Simulation summary

Task: estimate the OFR2 result for tetragonal AuK5O2Te [P4/mmm].
Answer: heat of formation -1.1 eV/atom

Measurements on CaSiO3 (P-1) find a formation enthalpy of -1634 kJ/mol, or -3.387 eV/atom (wollastonite, 298 K, derived from calorimetric measurements).
Q: What does r²SCAN+rVV10 give for breyite (CaSiO3) [P-1]?
A: The heat of formation is -3.3 eV/atom.

Q: What does PET-OMAD-S (machine-learned potential) give for Sc5AuCu4 [P4/mmm]?
A: The heat of formation is -0.4 eV/atom.

Task: estimate the DFT-LDA result for monoclinic In3ZnBa6Ge4 [C2] (remark: doubtful: it includes the strain energy of another functional's geometry).
Answer: heat of formation -0.6 eV/atom

Task: estimate the DFT (PBEsol) result for orthorhombic ordered Si0.5Sn0.5 [Pmna].
Answer: heat of formation 0.1 eV/atom

Task: estimate the HSE06 hybrid DFT result for Hf2Ni2GaSb [I-42d].
Answer: heat of formation -0.8 eV/atom

Q: What does DFT (PBEsol) give for tetragonal Bi7Hf4Sb [I-42m]?
A: The heat of formation is -0.1 eV/atom.

In the lab, Ga2O3 (monoclinic beta, C2/m) shows a formation enthalpy of -1090 kJ/mol.
Q: What does SevenNet-l3i5 (machine-learned potential) give for Rh2O3(II)-type Ga2O3?
A: The heat of formation is -1.8 eV/atom.